First-principles data

| Formula | Space group | Functional | Mean atomic volume [Å^3/atom] | lab value |
|---|---|---|---|---|
| tetragonal Al2BaSi2 | I4/mmm | PBEsol | 21.3 | Al2BaSi2 (Pnma): volume 23.16 Å³/atom (298 K, diffraction) |